First-principles data

Q: What does DFT-r2SCAN give for Ba4CuNiTi2O12 [C2/m]?
A: The modulus of rigidity (G) is 53 GPa and the modulus of elasticity is 138 GPa.

Q: What does DFT-HSE06 give for Na6(BO4)(BO3) [P21]?
A: The volume is 12 Å3/atom.

Task: estimate the r2SCAN+U+rVV10 result for a (1-10)-oriented surface of Sr2CuO2(O2) [P-1].
Answer: surface energy per unit area 0.8 J/m²

Q: What does DFT-r2SCAN give for Sm2Zr2O5SeS [P4/nmm]?
A: The bulk modulus is 128 GPa.

Q: What does r2SCAN+U give for Ca8VMo7O32 [P-4]?
A: The volume is 13 Å3/atom.

Task: estimate the DFT-r2SCAN result for Pt13Ag13B [R3].
Answer: net spin moment 0.0 Bohr magnetons per atom

Q: What does DFT-HSE06 give for Ga3Se2S [Cmcm]?
A: The theoretical Eg^dir is 2.18 eV and the theoretical fundamental gap including spin–orbit effects is 2.08 eV.

Task: estimate the DFT-r2SCAN result for Ho2CoGe6 [Cmce].
Answer: modulus of rigidity (G) 69 GPa and modulus of elasticity 170 GPa

Q: What does r2SCAN+rVV10 give for ordered ZnSe0.125S0.875 [Pmn21]?
A: The volume is 20 Å3/atom.

Q: What does DFT-HSE06 give for Tl2Nb4O11 [C2/c]?
A: The theoretical VBM–CBM gap is 2.5 eV.

Task: estimate the DFT-r2SCAN result for Sc6Hf(CN2)2N6 [C2/m].
Answer: volume 13 Å3/atom

Task: estimate the DFT-r2SCAN result for TaW2Mo2 [P4/nmm].
Answer: net spin moment 0.0 Bohr magnetons per atom

Task: estimate the r2SCAN+rVV10 result for ordered K0.5Na0.5NbTe2 [Pnnm].
Answer: ΔHf -0.8 eV atom⁻¹

Q: What does r2SCAN+rVV10 give for ordered Hg0.5Cd0.5BeTe2 [I-4]?
A: The crystallographic density Dx is 6.30 g/cc, the energy relative to competing phases is 16 meV/atom and the atomization energy per atom is 2.87 eV atom⁻¹.

Task: estimate the DFT-r2SCAN result for Mg21Ti6O26 [Fm-3m].
Answer: modulus of rigidity (G) 136 GPa and modulus of elasticity 324 GPa

Q: What does DFT-r2SCAN give for sodium perruthenate [I41/a]?
A: The mass of O2 liberated in step 1 per unit mass of starting material is 8.5 %.

Q: What does DFT-r2SCAN give for IrCu2Zn [Cmcm]?
A: The theoretical VBM–CBM gap is 0.0 eV.

Q: What does r2SCAN+rVV10 give for RbY2AsTe2 [P63/mmc]?
A: The crystallographic density Dx is 5.13 g/cc, the energy relative to competing phases is 37 meV/atom and the atomization energy per atom is 4.61 eV atom⁻¹.

Q: What does DFT-HSE06 give for magnesium orthotitanate [Pnma]?
A: The theoretical Eg^dir is 6.25 eV.

As measured, GaAs (F-43m) has a volume of 22.59 Å³/atom (diffraction).
Q: What does DFT-r2SCAN give for gallium arsenide [P42/mnm]?
A: The volume is 24 Å3/atom.

Task: estimate the DFT-r2SCAN result for NaMo3N4 [P-3m1].
Answer: ΔHf -0.6 eV atom⁻¹

Q: What does DFT-r2SCAN give for KSn2I4Br [Cmcm]?
A: The volume is 46 Å3/atom.

Task: estimate the DFT-r2SCAN result for He_i in Sc2Hf7N10 [P-1] (remark: in a cell of 19 atoms).
Answer: binding energy of a single interstitial He atom -0.71 eV and lattice volume expansion due to a single helium interstitial 1.6 Å³

Q: What does DFT-r2SCAN give for YScMg7Sn [P4/mmm]?
A: The crystallographic density Dx is 2.95 g/cc, the energy relative to competing phases is 75 meV/atom, the atomization energy per atom is 2.49 eV atom⁻¹ and the total density of states (TDOS) at EF is 0.60 per eV per atom.

Task: estimate the DFT-r2SCAN result for VZn [Cmme] (no spin).
Answer: volume 14 Å3/atom

Q: What does G0W0 with spin-orbit coupling give for MgHg2ZnSe4 [I-42m]?
A: The theoretical VBM–CBM gap is 1.3 eV.

Task: estimate the DFT-HSE06 result for LaBi7Sc7SbO24 [R3].
Answer: theoretical VBM–CBM gap 3.1 eV

Task: estimate the DFT-HSE06 result for Ga3P6N13 [R3m].
Answer: theoretical VBM–CBM gap 4.9 eV

Task: estimate the DFT-r2SCAN result for Ti9Ru15Ge8 [Amm2].
Answer: crystallographic density Dx 9.45 g/cc, energy relative to competing phases 42 meV/atom, atomization energy per atom 5.96 eV atom⁻¹ and total density of states (TDOS) at EF 0.20 per eV per atom

Q: What does DFT-HSE06 give for Pm2Mo3O12 [C2/c] (remark: 4f levels left out)?
A: The theoretical VBM–CBM gap is 5.1 eV.

Q: What does DFT-r2SCAN give for ordered Cu3Se1.5S0.5(011) surface [Cmm2]?
A: The surface energy per unit area is 0.5 J/m².

Q: What does DFT-HSE06 give for InAsS4 [I-4]?
A: The theoretical VBM–CBM gap is 2.9 eV.